First-principles data

compound, symmetry, case, method, remark, result, observed
Ta7Co, No. 229, -, vdW-DF-C09, -, V/N 16.7 Å³ per atom, -
C4H12F4O2Se2Sn2, No. 2, pressure: 2 GPa, r²SCAN+D3(BJ), -, wavenumber of the lowest-lying optical phonon at the Brillouin zone centre (negative if imaginary) 57.59 1/cm, -
Sn4SSe3, No. 12, uniaxial [001] strain of -1.6%, optB86b-vdW, -, strain energy Es 1.220 meV atom⁻¹; tension-positive uniaxial stress -0.894 GPa, -
Ba2CdP2, Cmc21, on the lattice of Ba2MgP2, HSE06, -, calculated smallest direct gap 1.404 eV, -
Ba2Sc2O5, No. 123, pressure: 3 GPa, HSE06, -, electron effective mass m* 0.71 m_e, -
Ti3VN4, No. 65, "(001) plane strained biaxially by -2.25%, remaining dimensions unchanged", GFN1-xTB (tight binding), -, strain energy Es 13.06 meV atom⁻¹; mean in-plane stress σ∥ (positive = tensile) -12.45 GPa, -
ScPd2Ga4, R-3m, "+2% uniaxial strain along [11-20], other dimensions held", PBEsol, -, DOS near EF (about ±0.2 eV) 0.336 states/eV per atom; strain energy Es 3.566 meV atom⁻¹; tension-positive uniaxial stress 3.384 GPa, -
HfCrN, No. 129, -, PET-OMat-S (machine-learned potential), -, formation energy per atom -1.15 eV per atom, -
HfRh4Cu2Si, No. 123, -, HSE06, without LO-TO splitting, ω_max(Γ) 285 1/cm, -
Co2PtNi3, No. 156, -, EAM (force field), -, incompressibility 178 GPa, -
WCrNi, No. 74, "(010) biaxial strain, ε = -1%", PBEsol, -, DOS near EF (about ±0.2 eV) 1.107 states/eV per atom; strain energy Es 3.615 meV atom⁻¹; mean in-plane stress σ∥ (positive = tensile) -4.670 GPa, -
Al3GaO4, No. 5, "(001) biaxial strain, ε = -2%", HSE06, -, calculated bandgap energy 3.14 eV, -
CaBi2Ta2O9 (calcium bismuth tantalate), No. 139, -, r2SCAN, -, crystallographic density Dx 8.584 g/cm³; mean NN distance 2.099 Å; lattice constant a 3.890 Å; lattice parameter c 24.64 Å; Ca-site bond length averaged over the 12 nearest neighbours 2.701 Å, -
CdZn5STe3Se2, No. 6, in the unit cell of MgZn5STe3Se2, HSE06, -, calculated bandgap energy 1.69 eV, -
GaB2NP2, No. 156, -, MS2, -, electron effective mass m* 0.25 m_e, -
CaBi2NbO6, R3, -, PBEsol, -, formation energy per atom -2.08 eV per atom, -
WTi2IrO8, No. 35, uniaxial [001] strain of +1.5%, MGGAC, -, DOS near EF (about ±0.4 eV) 0.253 states/eV per atom, -
As4Se2S3, No. 15, uniaxial [100] strain of -3.6%, r²SCAN+D3(BJ), -, largest Se–ligand distance in the first coordination shell 2.443 Å; average transverse strain 0.465 %, -
Ta2TiWCo8, No. 115, -, PBEsol, -, net magnetic moment μ 0.19 Bohr magnetons per atom, -
CrCu2, I4/mmm, -, PBEsol, -, DOS near EF (about ±0.4 eV) 0.673 states/eV per atom; G_Hill 40.53 GPa; Young's modulus (Voigt–Reuss–Hill average) 111.3 GPa; Γ-point frequency of the computational cell's topmost phonon branch 262.4 1/cm; largest atomic spin magnetic moment 3.011 μ_B; VRH Poisson's ratio 0.373, -
Ba3SrNb2O9, No. 194, -, PBEsol, -, V/N 16.3 Å³ per atom, volume 16.33 Å³/atom (diffraction)
SrMg5, No. 191, -, r2SCAN, -, incompressibility 31 GPa, -
orthorhombic tridymite (silica), No. 20, uniaxial [100] strain of -1%, HSE06, -, calculated bandgap energy 7.42 eV, unstrained SiO2 (phase not stated): band gap 9.0 eV (300 K)
CoCu2Al3, No. 123, -, optB88-vdW, -, net magnetic moment μ 0.08 Bohr magnetons per atom, -
MoRu2Ni, No. 123, -, rMS-RPBEl, -, calculated bandgap energy 0.00 eV, -
Co3Ga2Al, No. 139, -, PBEsol, -, lattice constant a 4.003 Å; lattice parameter c 17.04 Å; crystallographic density Dx 8.352 g/cm³; mean NN distance 2.449 Å, -
Ba4AsBr5, Immm, -, PBEsol, -, formation energy per atom -2.08 eV per atom, -
ScFeSb, No. 186, -, TM, -, net magnetic moment μ 0.60 Bohr magnetons per atom, -
CsRbAgAs, No. 11, -, PBEsol, -, formation energy per atom -0.36 eV per atom, -
CaAuGa3, I4mm, -, PET-OMat-S (machine-learned potential), without LO-TO splitting, ω_max(Γ) 207 1/cm, -
Ti3Ir, No. 71, -, r2SCAN, -, V/N 15.6 Å³ per atom, Ti3Ir (Pm-3n): volume 15.64 Å³/atom (diffraction)
Na2SrSiSe4, No. 121, -, PET-OMat-S (machine-learned potential), -, formation energy per atom -1.13 eV per atom, -